First-principles data

Crystal  Space group  Case  Method  Remark  Result  experimental value
HfSi  Cmmm, no. 65  -  RPBE  -  lowest q = 0 optical phonon frequency ν_opt (minus sign if imaginary) 88.15 1/cm  -
Cu2AlGaO4  Imm2, no. 44  under biaxial strain of +1% in the (001) plane  r2SCAN  -  longest Cu bond length in the first coordination shell 1.883 Å; ε_⊥ (normal to the (001) plane) -0.636 %  -
In6TeS5  -  nanosheet, uniaxially strained by +0.75% along a shortest lattice vector  PBE  doubtful  electron affinity (EA) 4.41 eV  -
As  P63/mmc, no. 194  -  r²SCAN+D3(BJ)  -  density 6.241 g cm⁻³; mean nearest-neighbor separation 2.732 Å; unit-cell parameter a 3.609 Å; lattice parameter c 3.534 Å; d_min(As–any atom) 2.732 Å  As (grey, trigonal, R-3m): density = 5.73 g/cm³ (298 K)
Ta2W2MoN5  P3m1, no. 156  under biaxial strain of +0.8% in the (0001) plane  PET-MAD-S 1.6 (machine-learned potential)  -  energy relative to the unstrained structure 2.409 meV per atom; average of the two in-plane principal stresses (tension taken as positive) 4.571 GPa  -
ordered Hf0.5Ti0.5O2  Pc, no. 7  under uniaxial strain of -1.5% in the [001] direction  PET-OMat-S (machine-learned potential)  -  average volume per atom 10.9 Å3/atom  -
AuGaCl4  Cmmm, no. 65  -  LDA  -  lowest q = 0 optical phonon frequency ν_opt (minus sign if imaginary) -62.33 1/cm  -
NaScMn4As4  C2/m, no. 12  -  MACE-MPA-0 (machine-learned potential)  without LO-TO splitting  highest-frequency Γ mode without LO–TO splitting 273 1/cm  -
ordered W0.5Mo0.5Te2  P21/m, no. 11  under biaxial strain of -2.4% in the (001) plane  rVV10  -  unit-cell parameter a 6.236 Å; unit cell dimension b 3.475 Å; lattice parameter c 14.58 Å; density 8.306 g cm⁻³; mean nearest-neighbor separation 2.774 Å; shortest Te nearest-neighbour distance 2.737 Å  -
Mg2SnGeO6  R3, no. 146  -  MACE-MPA-0 (machine-learned potential)  -  average volume per atom 10.7 Å3/atom  -
Sb4SeTe5  P1  -1% biaxial strain in the (010) plane  PBE+D3(BJ)  doubtful: it relaxed to a cell whose proportions differ from the given one's by over 8%  energy relative to the unstrained structure 1.109 meV per atom; average of the two in-plane principal stresses (tension taken as positive) -0.599 GPa  -
FeCoNi  I4mm, no. 107  -  r2SCAN  -  magnetic moment per atom 1.85 μB/atom  Fe0.333Co0.333Ni0.333 (alloy, Fm-3m): saturation moment per atom = 1.702 μB (5 K, SQUID magnetometry)